Hf1 Mo1 Re1 Se8 W1 in No. 25
functional: PBE
calculated energy gap: 0.0 eV

Ba1 O2 Sr1, thin (11-20)-oriented layer, about 8 Å thick ({110} on the underlying cubic axes), with Mg for the outermost Ba
functional: HSE06@PBE
calculated energy gap: 3.0 eV

Co2 Mo1 Si2 Ti1 in No. 31
functional: r²SCAN
calculated energy gap: 0.0 eV

β-YPS(110) surface, 5.4 Å film
functional: HSE06@PBE
calculated energy gap: 5.5 eV

zinc-blende SnGe(110) surface, 4.3 Å film, hydrogen-capped
functional: HSE06
calculated energy gap: 2.3 eV

S1 Se1 Sn1 in No. 156
functional: PBE0@PBE
calculated energy gap: 1.9 eV
expt.: S1 Se1 Sn1 (alloy, P-3m1): band gap = 1.59 eV (nanostructure, diffuse reflectance)

Hf1 S8 Sn1 Zr2 in No. 8, freestanding sheet, 1 layer
functional: PBE+D3(BJ)
calculated energy gap: 0.9 eV

cristobalite-like germanium(IV) selenide(110) surface in No. 122, 6.1 Å film
functional: PBEsol
calculated energy gap: 1.4 eV
expt.: bulk GeSe2 (amorphous): optical gap = 2.2 eV (optical absorption)

B2 PdCu
functional: r²SCAN
calculated energy gap: 0.0 eV
expt.: band gap = 0 eV (metallic, no gap)

Br2 Cl1 H8 I1 Li4 O4 in No. 6
functional: HSE06@PBE
calculated energy gap: 5.3 eV

Br3 Cl5 Ti2 in No. 1
functional: HSE06
calculated energy gap: 3.1 eV

graphite (carbon) in No. 194
functional: AM05
calculated energy gap: 0.0 eV
expt.: band gap = 0.0 eV (graphite, 0 K)

Ge7 Si1 in No. 8
functional: r²SCAN
calculated energy gap: 0.2 eV

lithium metagermanate in No. 36
functional: HSE06@PBE
calculated energy gap: 5.6 eV
expt.: optical gap = 6.0 eV

tungsten diarsenide(100) surface in No. 12, 7.9 Å film
functional: PBEsol
calculated energy gap: 0.0 eV

Hf1 S1 Se1 in No. 156, freestanding sheet, 3 layers
functional: HSE06@PBE
calculated energy gap: 1.4 eV